Computed values

We ran DFT (PBEsol) on rhombohedral Hf₂AsP in R3m and found that its enthalpy of formation is -1.23 eV per atom.
When RbSc2Cl7 in Cmmm is calculated with DFT (PBEsol) (remark: without LO-TO splitting), the top zone-centre optical mode is 298 cm⁻¹.
When monoclinic Mg₂SnGeAs₂P₂ in C2 is calculated with PET-MAD-S 1.6 (machine-learned potential), the compression modulus is 58 GPa.
When unstrained YInO3 (P63cm) is measured, the highest zone-centre phonon is 611 cm⁻¹ (powder, 295 K, Raman). We ran r2SCAN meta-GGA on orthorhombic yttrium indium oxide (YInO₃) in Pnma (+1.6% biaxial strain in the (010) plane) (remark: without LO-TO splitting) and found that its top zone-centre optical mode is 600 cm⁻¹.
When hexagonal intermetallic HfAg₂ in P6/mmm is calculated with PET-OMat-S (machine-learned potential), the GH is 38.91 GPa, the Hill Young's modulus EH is 103.7 GPa, the elastic modulus C11 is 173.0 GPa, the elastic modulus C12 is 84.78 GPa, the elastic modulus C13 is 50.27 GPa and the elastic modulus C33 is 211.4 GPa.
We ran r2SCAN meta-GGA on rhombohedral CuPbF₆ (copper lead fluoride) in R-3 (remark: without LO-TO splitting) and found that its top zone-centre optical mode is 475 cm⁻¹.
When MgBeZnSe3 in P3m1 (+3.6% shear strain between [1-100] and [0001]) is calculated with DFT (PBEsol) (remark: without LO-TO splitting), the top zone-centre optical mode is 516 cm⁻¹.
When hexagonal intermetallic YPd₂Al in P6₃/mmc (at 9 GPa) is calculated with r2SCAN meta-GGA (remark: without LO-TO splitting), the top zone-centre optical mode is 320 cm⁻¹.